Calculated properties

PET-OMat-S (machine-learned potential) run on cubic TiWMoAl [No. 216] finished: K0 = 190 GPa
PET-MAD-S 1.6+D3(BJ) (machine-learned potential) run on SbTaF8 [Cmmm] finished: K0 = 33 GPa
r2SCAN meta-GGA run on wurtzite indium arsenide finished: K0 = 59 GPa [expt.: InAs (F-43m): bulk modulus = 58 GPa]
DFT (PBEsol) run on ThRu2 [Fd-3m] finished: K0 = 192 GPa
MACE-MPA-0 (machine-learned potential) run on wurtzite MgO [P63mc], on the lattice of ZnO finished: K0 = 108 GPa [expt.: unstrained MgO (cubic, Fm-3m): bulk modulus = 160 GPa]
DFT (PBEsol) run on HfNbCN [P4/mmm] finished: K0 = 297 GPa
DFT (PBE) run on germanium finished: K0 = 60 GPa [expt.: bulk modulus = 77.2 GPa]
DFT (PBEsol) run on cadmoselite (cadmium selenide) finished: K0 = 52 GPa [expt.: bulk modulus = 53 GPa (wurtzite)]
EAM (force field) run on rhombohedral NiCuAl₅ [No. 160] finished: K0 = 81 GPa
DFT-LDA run on NaTaSO2 [P4/mmm] finished: K0 = 161 GPa
MACE-MPA-0 (machine-learned potential) run on rhombohedral RuNiAg₂ [No. 160] finished: K0 = 132 GPa
PET-OMat-S (machine-learned potential) run on cubic TiRu [No. 221], cell parameters taken from ZrRu finished: K0 = 89 GPa
DFT-LDA run on gamma-gallium selenide [No. 160] finished: K0 = 31 GPa [expt.: GaSe (P-6m2): bulk modulus = 34 GPa (give or take 2, by compression)]
PET-MAD-S 1.6 (machine-learned potential) run on monoclinic InGa₃Al₂Sb₆ [No. 8] finished: K0 = 48 GPa
PET-OMat-S (machine-learned potential) run on Al4PAs3 [Amm2] finished: K0 = 71 GPa
PBE+D3(BJ) run on Sc2S2Se [P-3m1] finished: K0 = 28 GPa